[DFT-PBEsol] rock-salt CoO (Fm-3m): m_spin(Co) = 2.27 μ_B [experiment: ordered moment 3.8 μB (NaCl type, for Co, extrapolated to 0 K)]
[HSE06 with spin-orbit coupling] CsCuZrS3 (Cmcm), on the r2SCAN structure: computed minimum direct band gap = 1.52 eV [experiment: band gap 1.42 eV (diffuse reflectance)]